rock-salt ytterbium telluride / OFR2 / lattice constant a 6.176 Å [measured: a = 6.359 Å]
Ruddlesden-Popper Sr2TiO4 (I4/mmm) / PBE / static dielectric constant 125.0 [measured: static permittivity = 37 (ceramic, microwave frequency)]
rock-salt dysprosium arsenide / PBE0 / lattice constant a 5.805 Å [measured: a = 5.794 Å (NaCl type)]
alpha-bismuth ferrite / rVV10 (remark: in its own antiferromagnetic order) / magnetic moment 0.00 μB/atom [measured: BiFeO3 (perovskite): saturation moment per atom = 0.01 μB (in a saturating field, 5 K, weak ferromagnetism of canted antiferromagnet, epitaxial film, SQUID magnetometry)]
Ti2AlC MAX phase (P63/mmc) / vdW-DF-cx (remark: without LO-TO splitting) / highest zone-center phonon 659 cm-1
Fe2VSn (Fm-3m) / BEEF-vdW / volume 13.9 Å³/atom [measured: volume = 13.23 Å³/atom (diffraction)]
L21 Ni2TaAl, structure from r2SCAN relaxation / RPA / formation energy -0.41 eV/atom
cubic HfRh3 (Pm-3m) / LDA / volume 14.4 Å³/atom [measured: volume = 14.96 Å³/atom (diffraction)]